Formula; Symmetry; System; Method; Remark; Result; expt.
Ruddlesden-Popper barium orthostannate; -; +2% [110] uniaxial strain; TASK; -; electron effective mass 0.45 m_e; -
InAlPAs; Pmm2; -; DFT (PBEsol); -; volume per atom 24.0 Å³/atom; -
InTlF6; P3; -; DFT (PBEsol); -; relative energy E_rel (reference: R-3 ordering) -0.966 meV atom⁻¹; -
C24H10F24N10Ir2; P-1; -; r²SCAN+rVV10; -; ΔHf -0.79 eV atom⁻¹; -
digallium pentatelluride; I4/m; +2% [100] uniaxial strain; DFT (LDA); -; calculated lowest direct band-gap energy E_dir 1.046 eV; Ga2Te5 (I4/m): smallest direct gap = 1.36 eV (film, optical absorption corrected for scattering)
UMn2Ge2; I4/mmm; -; DFT (r2SCAN); -; magnetization M 2.04 μ_B/atom; saturation moment per atom = 1.23 μB (single crystal, pulsed-field magnetisation along the easy c axis)
BaAl2TiO6; P4/mmm; using the BaAl2HfO6 cell parameters; DFT (r2SCAN); -; electron effective mass 1.06 m_e; -
NbCrN; P4/nmm; -; DFT (r2SCAN); -; "length of lattice vector a 3.006 Å; c-axis length 7.359 Å; mass density 7.936 g/cm^3; average nearest-neighbour interatomic distance 2.080 Å; minimum first-shell distance around N 2.047 Å; distance from nitrogen to the furthest atom in its first coordination sphere 2.326 Å"; a = 3.029, c = 7.36 Å (powder X-ray diffraction)
3R-tungsten disulfide; R3m; +1% [1-100] uniaxial strain; M06-2X; -; calculated lowest direct band-gap energy E_dir 4.195 eV; unstrained WS2 (3R, R3m): smallest direct gap = 2.06 eV (77 K, A exciton transition energy, exciton binding not added)
La4Sn3; R-3; -; HISS; -; calculated E_gap 0.00 eV; -
Cu7Pd2; P-31m; -; EAM (force field); without LO-TO splitting; highest Γ-point phonon frequency 225 cm⁻¹; -
KAlTe2; P42/m; -; DFT (r2SCAN); -; directional harmonic mean hole mass ⟨1/mh*⟩⁻¹ 0.929 m_e; -
Zr5As4; P63/mcm; -; DFT (r2SCAN); -; volume per atom 18.9 Å³/atom; -
W2RuAg; P4/mmm; -; SCAN; -; ΔHf 0.45 eV atom⁻¹; -
MgMnCu4Zn2; P4/mmm; under biaxial strain of +1.5% in the (100) plane; PET-OMat-S (machine-learned potential); -; volume per atom 13.7 Å³/atom; -
Ru6Al2GaB6; C2/m; on the lattice of Fe6Al2GaB6; PBEsol+DMFT; -; "maximum dynamically screened moment of a d shell in the paramagnetic state 0.124 μ_B; highest instantaneous on-site magnetic moment of the d electrons 1.455 μ_B; quasiparticle mass renormalization 1.140"; -
NbPt2Se3Te3; Cm; -; rev-vdW-DF2; -; volume per atom 24.6 Å³/atom; -
RbMnVF6; P312; -; MACE-MPA-0 (machine-learned potential); without LO-TO splitting; highest Γ-point phonon frequency 481 cm⁻¹; -
CoPt6In; P4/mmm; -; DFT (LDA); not the ground state; "average DOS within approximately ±0.2 eV of the Fermi level 1.240 states/eV per atom; spin polarization near the Fermi level -29.02 %; maximum site-projected spin moment 1.889 μ_B"; -
GdPd2In3; P6/mmm; -; WC; -; magnetization M 1.19 μ_B/atom; -
In2ZrCl6; P-3m1; -; r²SCAN+rVV10; -; ΔHf -1.68 eV atom⁻¹; -
RaSb2O6; P-31m; -; PET-MAD-S 1.6 (machine-learned potential); -; frequency of the lowest Γ-point optical mode (negative values denote imaginary frequencies) 89.17 cm⁻¹; -
AuInS2; P42/m; -; PET-OMat-S (machine-learned potential); -; ΔHf -0.40 eV atom⁻¹; -
V3Cr5; P4/mmm; -; BEEF-vdW; -; calculated E_gap 0.00 eV; -